Simulation summary

Ga2AlPAs2 (I-4m2, tetragonal) (+3% biaxial strain in the (001) plane) was studied in optB88-vdW, where its mean atomic volume equals 24 A^3/atom.

Ni3Ag3Al2 (Pmm2, orthorhombic) (-1% biaxial strain in the (001) plane) was studied in DFT-LDA, where its mean atomic volume equals 13 A^3/atom.

Mg3Cu5O8 (Pm) was studied in SevenNet-0 (machine-learned potential), where its mean atomic volume equals 12 A^3/atom.

ScZn2Te3F (P-6m2, hexagonal) was studied in r²SCAN, where its mean atomic volume equals 21 A^3/atom.

Within GGA-PBEsol, Si5GeSb8 (Pm, monoclinic) is found to have a mean atomic volume of 32 A^3/atom.

Within vdW-DF-C09, CuAu-I ordered InGaAs2 (-0.75% biaxial strain in the (001) plane) is found to have a mean atomic volume of 26 A^3/atom.

Hg4S3Se (P3m1) was studied in PET-MAD-S 1.6 (machine-learned potential), where its mean atomic volume equals 27 A^3/atom.

Within SevenNet-l3i5 (machine-learned potential), BaHgOSe (Pm, monoclinic) is found to have a mean atomic volume of 25 A^3/atom.

Within PET-OMat-S (machine-learned potential), Li4Sr (P63/mmc) (+2.4% uniaxial strain along [0001]) is found to have a mean atomic volume of 28 A^3/atom.

KCd4P3 (R-3m, rhombohedral) was studied in PBEsol+D3(BJ), where its mean atomic volume equals 23 A^3/atom. As measured, it has a volume of 24.20 Å³/atom (200 K, diffraction).

FeOCl (P2/c) was studied in DFT-LDA, where its mean atomic volume equals 15 A^3/atom. When FeOCl (Pmmn) is measured, the volume is 16.47 Å³/atom (diffraction).

TiHfNb3Ru5 (Pm, monoclinic) was studied in SevenNet-l3i5 (machine-learned potential), where its mean atomic volume equals 16 A^3/atom.

Within GGA-PBE, fcc Ru is found to have a mean atomic volume of 14 A^3/atom. As measured, Ru (P63/mmc) has a volume of 13.57 Å³/atom (diffraction).

Al4SnO8 (C2/m, monoclinic) (-1.5% biaxial strain in the (001) plane) was studied in rigid-ion Morse (force field), where its mean atomic volume equals 10 A^3/atom.

wurtzite InN (+0.8% biaxial strain in the (0001) plane) was studied in DFT-LDA, where its mean atomic volume equals 15 A^3/atom. Experimentally, unstrained InN (P63mc) has a volume of 15.39 Å³/atom (diffraction).

Al7P4As2Sb (Cm, monoclinic) was studied in PBE+D3(BJ), where its mean atomic volume equals 22 A^3/atom.

Hf2SiN4 (Fd-3m, cubic) was studied in AM05, where its mean atomic volume equals 11 A^3/atom.

RuCoNiAl3 (P3m1) was studied in PET-OMat-S (machine-learned potential), where its mean atomic volume equals 12 A^3/atom.

Within SevenNet-0 (machine-learned potential), MnFePtCo9 (P3m1, trigonal) (-2% biaxial strain in the (0001) plane) is found to have a mean atomic volume of 11 A^3/atom.

Within GGA-PBE, MgSiN2 (P3m1, trigonal) (+1% biaxial strain in the (0001) plane) is found to have a mean atomic volume of 11 A^3/atom.

MgLaYO4 (I4mm, tetragonal) was studied in SevenNet-0 (machine-learned potential), where its mean atomic volume equals 13 A^3/atom.

Ta3IrO8 (P2/m, monoclinic) was studied in PET-OMat-S (machine-learned potential), where its mean atomic volume equals 12 A^3/atom.

Within GGA-PBE, GaAl3B2P6 (Cm) is found to have a mean atomic volume of 17 A^3/atom.

Within rev-vdW-DF2, In7GaTeSe7 (P3m1, trigonal) is found to have a mean atomic volume of 30 A^3/atom.

Within rev-vdW-DF2, In2Ga2As3Sb (P3m1, trigonal) is found to have a mean atomic volume of 28 A^3/atom.

Within GGA-PBE, SnSi4Ge5 (Cm, monoclinic) (+1.5% uniaxial strain along [001]) is found to have a mean atomic volume of 24 A^3/atom.

Within r²SCAN, fluorite CdF2 (Fm-3m) (at 4 GPa) is found to have a mean atomic volume of 13 A^3/atom. As measured, CdF2 (Fm-3m) at ambient pressure has a volume of 13.03 Å³/atom (diffraction).

Within PET-OMat-S (machine-learned potential), W3SO12 (P4mm, tetragonal) (at 4 GPa) is found to have a mean atomic volume of 13 A^3/atom.

Nb6Co7 μ phase (+3% biaxial strain in the (0001) plane) was studied in PET-OMat-S (machine-learned potential), where its mean atomic volume equals 14 A^3/atom.

Within PBE+D3(BJ), Hf2ZrVSe8 (P-3m1, trigonal) (+2% biaxial strain in the (0001) plane) is found to have a mean atomic volume of 24 A^3/atom.

Within GGA-PBE, NbC (F-43m, cubic) is found to have a mean atomic volume of 14 A^3/atom. Experiment gives NbC (Fm-3m) a volume of 11.16 Å³/atom (diffraction).

SnGeO4 (Pnc2, orthorhombic) was studied in AM05, where its mean atomic volume equals 11 A^3/atom.